Q: What does HSE give for Ru₃PtAl₄ [Pmmm, no. 47]?
A: The lowest optical phonon at the zone centre (negative if imaginary) is 98.25 cm⁻¹.

Task: estimate the r²SCAN result for strontium dialuminate (SrAl₄O₇) [C2/c, no. 15] (+2% [010] uniaxial strain).
Answer: lattice constant a 12.99 Å, lattice constant b 9.210 Å, lattice constant c 5.526 Å, density 3.219 g/cm³, mean distance to the nearest neighbour 1.815 Å and shortest distance from Al to its first shell of neighbours 1.733 Å
As measured, SrAl4O7 (C2/c) has a = 13.039, b = 9.011, c = 5.536 Å (crystal structure refinement, on the paper's own axes). As measured, SrAl4O7 (β, orthorhombic, Cmme) has a density of 4.84 g/cm³ (single crystal, X-ray density, phase prepared at high pressure).

Task: estimate the LDA+SOC result for Au [Fm-3m].
Answer: density of states within about 0.4 eV of the Fermi level 0.343 states/eV per atom

Task: estimate the r2SCAN+rVV10 result for Ag2Ga2S3Se [R3m].
Answer: density of states within about 0.2 eV of the Fermi level 0.357 states/eV per atom

Task: estimate the PET-OMAD-S (machine-learned potential) result for ZrSi₂C₃ [Imm2, no. 44] (-3% [010] uniaxial strain).
Answer: lowest optical phonon at the zone centre (negative if imaginary) 163.1 cm⁻¹

Task: estimate the PET-OMAD-S (machine-learned potential) result for Y2TaNbO8 [C2].
Answer: shear modulus (Hill average) 71.27 GPa, Young's modulus (Hill average) 185.4 GPa, highest zone-centre vibration of the computed cell 796.0 cm⁻¹, energy of mixing from YTaO4 and YNbO4 in the C2/c structure -0.160 meV/atom, Poisson's ratio (Hill average) 0.301 and longitudinal speed of sound in a polycrystal 6.139 km/s

Q: What does MS2 give for Li₂PbGeTe₃Se [Cm, no. 8]?
A: The calculated band gap is 1.23 eV.

Task: estimate the r2SCAN+D3(BJ)-ATM result for Y2Pd2O5 [P42/m].
Answer: mean electronic relative permittivity 6.511 and long-wavelength refractive index (mean over directions) 2.552

Task: estimate the r²SCAN result for Fr₅CuO₂Po [P4/mmm, no. 123].
Answer: calculated smallest direct gap 0.398 eV

Task: estimate the r2SCAN+SOC result for Nb6MoZn [I4/mmm].
Answer: volume 17.3 Å³/atom

Task: estimate the PET-OMat-S (machine-learned potential) result for NaAuS₃ [C2/c, no. 15] (remark: without LO-TO splitting).
Answer: highest zone-center phonon 425 cm-1

Task: estimate the HSE03 result for FrRb₃Se₂ [P-4m2, no. 115].
Answer: volume 46.3 Å³/atom

Q: What does HSE give for BaAu [R-3m, no. 166] (remark: without LO-TO splitting)?
A: The highest zone-center phonon is 104 cm-1.

Task: estimate the GGA-PBEsol result for zinc-blende cadmium monoxide (at 9 gigapascals).
Answer: volume 15.2 Å³/atom
When CdO (Fm-3m) at ambient pressure is measured, the volume is 12.95 Å³/atom (diffraction).

Task: estimate the r²SCAN result for Ga7N3Sb2As2 [P1].
Answer: volume 18.3 Å³/atom

Q: What does HSE give for Al₃AsSb₂ [P3m1, no. 156] (remark: doubtful: it includes the strain energy of another functional's geometry)?
A: The formation energy is -0.37 eV/atom.

Q: What does GGA-PBEsol give for ZrRhNiCu [Pmmm, no. 47] (+4.5% [001] uniaxial strain)?
A: The density of states within about 0.2 eV of the Fermi level is 0.197 states/eV per atom, the mean Fermi velocity is 3.998 10⁵ m/s, the energy relative to the unstrained cell is 15.29 meV/atom and the uniaxial stress, positive in tension is 8.225 GPa.

Task: estimate the AM05 result for CaScGe₂ [Amm2, no. 38].
Answer: calculated band gap 0.00 eV

Q: What does r²SCAN give for MgAl2B2O7 [R32] (remark: doubtful)?
A: The hole mass (harmonic mean over directions) is 3.689 m_e.

Q: What does r²SCAN give for germanium(IV) selenide (GeSe₂) [I-42d, no. 122] (biaxially strained by +1.5% in the (110) plane)?
A: The lowest optical phonon at the zone centre (negative if imaginary) is 54.84 cm⁻¹, the mean electronic relative permittivity is 6.462 and the long-wavelength refractive index (mean over directions) is 2.542.
In the lab, unstrained GeSe2 (phase not stated) shows a refractive index of 2.65 (at 589 nm, least principal value).

Task: estimate the vdW-DF3-opt1 result for SrRh2As2 [I4/mmm].
Answer: density of states within about 0.2 eV of the Fermi level 0.667 states/eV per atom

Q: What does TPSSh give for thallium indium sulfide (TlInS₂) [R3m, no. 160]?
A: The calculated smallest direct gap is 1.876 eV.
As measured, TlInS2 (monoclinic layered, C2/c) has a smallest direct gap of 2.28 eV (300 K, optical measurements).

Task: estimate the DFT-LDA result for Na₂PtI₂Br₄ [P-1, no. 2].
Answer: formation energy -1.10 eV/atom

Task: estimate the rev-vdW-DF2 result for half-Heusler TaIrSn.
Answer: electron effective mass 0.28 m_e